DFT results

We ran DFT (r2SCAN) on RbK3Tl2I6 (C2) and found that its volume is 45 Å³/atom.
We ran EAM (force field) on trigonal Cu<sub>2</sub>Au<sub>7</sub> (P-31m) and found that its volume is 16 Å³/atom.
When Al (R-3m) is calculated with DFT (PBEsol) (remark: doubtful: two programs disagree under PBEsol), the volume is 23 Å³/atom. When Al (Fm-3m) is measured, the volume is 16.41 Å³/atom (diffraction).
When cubic caesium auride oxide (Pm-3m) is calculated with SevenNet-0 (machine-learned potential), the volume is 40 Å³/atom. Experiment gives Cs3AuO (P63/mmc) a volume of 37.49 Å³/atom (diffraction).
We ran hybrid DFT (HSE06) on rhombohedral Sr<sub>3</sub>Lu<sub>4</sub>O<sub>9</sub> (R3) and found that its volume is 15 Å³/atom.
When TaS2 (Cm) is calculated with rVV10, the volume is 20 Å³/atom. Experiment gives TaS2 (Fmm2) a volume of 35.06 Å³/atom (diffraction).
When hexagonal Y<sub>3</sub>PtGa<sub>3</sub>Si<sub>2</sub> (P-62m) is calculated with optB88-vdW, the volume is 20 Å³/atom.
We ran LDA+SOC on RuIr (P-6m2) and found that its volume is 14 Å³/atom.
We ran PET-OMat-S (machine-learned potential) on Ca2Zn2SiGe (C2/m) and found that its volume is 21 Å³/atom.
When Pb3SnSeTe3 (P4/mmm) (+1% biaxial strain in the (001) plane) is calculated with DFT (PBEsol), the volume is 32 Å³/atom.
We ran hybrid DFT (HSE06) on La2PtAu (R3m) and found that its volume is 29 Å³/atom.
When orthorhombic Al<sub>2</sub>In<sub>2</sub>PAsSb<sub>2</sub> (Fmm2) (uniaxial [100] strain of +1%) is calculated with PET-OMat-S (machine-learned potential), the volume is 29 Å³/atom.
We ran optPBE-vdW on PtCuAl (Imm2) and found that its volume is 14 Å³/atom.
We ran DFT (PBEsol) on tetragonal Au<sub>5</sub>AgSi (P4/mmm) and found that its volume is 17 Å³/atom.
We ran DFT (r2SCAN) on Ca2HgZnTe4 (R3m) and found that its volume is 38 Å³/atom.
We ran r²SCAN+rVV10 on hexagonal Cu<sub>3</sub>Sn (P6<sub>3</sub>/mmc) and found that its volume is 14 Å³/atom. Experimentally, Cu3Sn (Cmcm) has a volume of 14.29 Å³/atom (293 K, diffraction).
When L12-ordered CoPt<sub>3</sub> is calculated with HSE12s, the volume is 15 Å³/atom. Experiment gives CoPt3 (Pm-3m) a volume of 14.06 Å³/atom (diffraction).
When tetragonal TiNbCoSi<sub>2</sub> (I-4m2) (at p = 2.5 GPa) is calculated with DFT (PBEsol), the volume is 15 Å³/atom.
When tetragonal CdHg<sub>4</sub>Se<sub>2</sub>Te<sub>3</sub> (I-4m2) is calculated with DFT (PBEsol), the volume is 32 Å³/atom.
When rhombohedral LaPdCuGa (R3m) is calculated with SG4, the volume is 20 Å³/atom.
When B19 MoPt is calculated with DFT (LDA), the volume is 15 Å³/atom.
We ran DFT (PBEsol) on monoclinic K<sub>2</sub>Ag<sub>2</sub>ThS<sub>4</sub> (C2/m) and found that its volume is 24 Å³/atom.
When rhombohedral MgZn<sub>4</sub>SSe<sub>4</sub> (R3m) is calculated with DFT (r2SCAN), the volume is 23 Å³/atom.
We ran DFT (r2SCAN) on orthorhombic BaAl<sub>2</sub>Se<sub>2</sub>Te<sub>2</sub> (Cccm) (uniaxial [100] strain of -2%) and found that its volume is 33 Å³/atom.